Al5PSb4 (space group I-4), (100) surface, 4.7 Å film; DFT-HSE06; electron affinity 4.24 eV
Na2HgF4(010) slab (space group C2/m, #12), thickness t = 8.5 Å; BEEF-vdW; electron affinity 4.30 eV
FrNaH2(100) slab (space group P4/nmm, #129), thickness t = 9.0 Å; DFT-HSE06; electron affinity 0.83 eV
Cs2MnSnTe4(001) slab (space group Fddd, #70), thickness t = 12.7 Å; DFT-HSE06; electron affinity 3.11 eV
Hf4ZrS8Te2, nanosheet; DFT-r2SCAN; electron affinity 4.98 eV
Pb4SnS3Se2(010) slab (space group Cm, #8), thickness t = 6.3 Å; DFT-r2SCAN; electron affinity 3.81 eV
BaCa2Br6(11-20) slab (space group P-31m, #162), thickness t = 3.7 Å; WC; electron affinity 2.38 eV
Y2CF2, thin (11-20)-oriented layer, ~7 Å thick, indexed on the ordered crystal's axes; HSEsol; electron affinity 1.51 eV
NaInSi2O6 (space group C2/c), (001) surface, 7.7 Å film; DFT-HSE06; electron affinity 3.85 eV
RbAgO2(100) slab (space group C2/c, #15), thickness t = 6.5 Å; DFT-HSE06; electron affinity 1.18 eV
Ga3B2P3Sb2 (space group R3m), (11-20) surface, 3.8 Å film; DFT-r2SCAN; electron affinity 3.91 eV
SnSe (space group I4/m), (100) surface, 11.4 Å film; DFT-r2SCAN; electron affinity 3.77 eV [measured: SnSe (orthorhombic (GeS-type, Pnma)): electron affinity 4.03 eV ((100) face, photoemission plus optical absorption)]